With GGA-PBEsol, we obtain for In2AlNAs2 [P3m1, #156] a density of 5.316 g/cm³, a mean distance to the nearest neighbour of 2.322 Å, a lattice constant a of 3.929 Å, a lattice constant c of 9.825 Å and a mean distance from the N site to its 4 nearest neighbours of 2.289 Å.
Calculations on GaSb with r²SCAN yield a shear modulus (Hill average) of 31.86 GPa, a Young's modulus (Hill average) of 79.42 GPa, an elastic constant C11 of 83.46 GPa, an elastic constant C12 of 36.54 GPa and an elastic constant C44 of 39.10 GPa. Measurements on it find a shear modulus of 34.2 GPa (isotropic average of measured elastic constants), a Young's modulus of 85 GPa (polycrystal, 298 K), a C11 of 88.39 GPa (single crystal, 298 K), a C12 of 40.33 GPa (single crystal, 293 K, ultrasonic) and a C44 of 43 GPa.
Calculations on Ta2Zr2CN3 [P4/mmm, #123] (external pressure of 8 GPa) with GGA-PBE yield a volume of 11.2 Å³ per atom.
With PET-OMat-S (machine-learned potential), we obtain for RuCo3Ni [R3m, #160] (remark: without LO-TO splitting) a highest zone-center phonon of 264 cm⁻¹.
With RPBE, we obtain for PtSi [Pm-3m] a volume of 14.8 Å³ per atom. In the lab, PtSi (Pnma) shows a volume of 14.95 Å³/atom (diffraction).
With GW (G0W0@PBE), we obtain for AlN a theoretical band gap of 5.63 eV. In experiments on it, the band gap is 6.2 eV (2H, direct).
With HSE06@PBE, we obtain for MgCdZn2O4 [Pm, #6] (+3% (100) biaxial strain, out-of-plane dimension fixed) a theoretical band gap of 2.19 eV.
With PBE+D3(BJ), we obtain for 1T-SnSSe (+1.6% (0001) biaxial strain, out-of-plane dimension fixed) a mean distance to the nearest neighbour of 2.662 Å, a shortest distance from Se to its first shell of neighbours of 2.717 Å and a longest distance from Se to its first shell of neighbours of 2.717 Å.